Calculated properties

ordered In₀.₂₅Ga₀.₇₅N (P3m1) | HSE03 | calculated lowest direct band-gap energy E_dir 1.176 eV [experiment: In0.25Ga0.75N (alloy, P63mc): band gap = 2.55 eV (film, 105 nm, 295 K, optical transmission)]
1T-HfS2 (P-3m1) | GW (G₀W₀@LDA) (remark: doubtful: differences from other cells or methods may come from unequal k-meshes, smearings or other settings) | calculated lowest direct band-gap energy E_dir 2.824 eV
LiSb3S8 (P21/c), at 3 GPa | HSE06@PBE | calculated lowest direct band-gap energy E_dir 0.900 eV
InBN₂ (P3m1) | HSE03 | calculated lowest direct band-gap energy E_dir 1.747 eV
ordered Hg₀.₅Zn₀.₅S (P6₃mc) | r²SCAN | calculated lowest direct band-gap energy E_dir 0.781 eV
c-boron nitride | GW (G₀W₀@PBE) | calculated lowest direct band-gap energy E_dir 11.03 eV [experiment: BN (hexagonal (layered), P63/mmc): smallest direct gap = 6.42 eV (film, 300 K, photocurrent excitation spectroscopy)]
YInGaN₃ (C2/m) | LAK | calculated lowest direct band-gap energy E_dir 1.613 eV
germanium(II) selenide (GeSe), nanosheet | GLLB-SC | calculated lowest direct band-gap energy E_dir 1.882 eV
germanium carbide (GeC) (P6₃mc), in the unit cell of SiC | r²SCAN | calculated lowest direct band-gap energy E_dir 4.301 eV
HfSSe (P3m1) | PBE0 | calculated lowest direct band-gap energy E_dir 3.171 eV
Cu₂GaAlO₄ (P-3m1), in the unit cell of Cu₂InAlO₄ | HSE | calculated lowest direct band-gap energy E_dir 3.401 eV
CaHgCl₄, nanosheet | HSEsol | calculated lowest direct band-gap energy E_dir 3.978 eV